[r2SCAN meta-GGA] orthorhombic Ba2CeO4 [Pbam]: atomic volume = 18.6 A^3/atom
[DFT (PBE)] rhombohedral Li15Mg2Si3 [R-3m]: atomic volume = 16.4 A^3/atom
[r2SCAN+rVV10] orthorhombic NaNi2S2 [Amm2]: atomic volume = 16.5 A^3/atom
[r2SCAN meta-GGA] cubic TiMnRh2 [Fm-3m], NM calculation: atomic volume = 13.6 A^3/atom
[r2SCANh] orthorhombic Ca3B2N4 [Immm]: atomic volume = 13.6 A^3/atom
[r2SCAN+U] trigonal CoMn2F6 [P-31m]: atomic volume = 12.3 A^3/atom
[r2SCAN meta-GGA] rhombohedral Eu2InN [R-3m]: atomic volume = 23.9 A^3/atom
[r2SCAN+U] cubic Mn4Mo3O13 [P-43m]: atomic volume = 31.6 A^3/atom
[DFT (PBEsol)] tetragonal AlF3 [P42/mnm]: atomic volume = 10.5 A^3/atom; vs observed: AlF3 (R-3c): volume = 10.92 Å³/atom (diffraction)
[r2SCAN meta-GGA] cubic La3Al [Pm-3n]: atomic volume = 32.5 A^3/atom
[r2SCAN meta-GGA] LiMg2In [Cmcm]: atomic volume = 20.8 A^3/atom
[r2SCAN+U+rVV10] hexagonal W2Br3Cl3 [P-62m]: atomic volume = 27.9 A^3/atom
[r2SCAN+rVV10] trigonal BiTeI [P3m1]: atomic volume = 38.4 A^3/atom
[r2SCAN meta-GGA] rhombohedral TiVN2 [R-3m]: atomic volume = 9.3 A^3/atom
[r2SCAN meta-GGA] tetragonal Zr2AlSi [I41md]: atomic volume = 18.8 A^3/atom
[r2SCAN meta-GGA] hexagonal ZrPdGe [P-62m]: atomic volume = 17.2 A^3/atom